crystal	symmetry	case	method	result	lab value
Ag4SrSb2	R-3m	+2% uniaxial strain parallel to [11-20]	PBEsol	volume 22.5 A^3/atom	unstrained Ag4SrSb2 (R-3m): volume = 23.19 Å³/atom (295 K, diffraction)
AlBP2	P-4m2	under biaxial strain of +0.5% in the (001) plane	HSE06	calculated direct gap Eg,dir 1.571 eV	-
ordered CaAl1.5Ga0.5Te4	Pm	-	r2SCAN	min. optical phonon freq. at Γ (imag. as negative) 29.21 1/cm; mean electronic dielectric constant ε∞ 7.296; zero-frequency electronic refractive index (directional average) 2.701	-
barium titanium sulfide	C2/m	-	r2SCAN+SOC	formation energy from the elements -1.97 eV atom⁻¹	-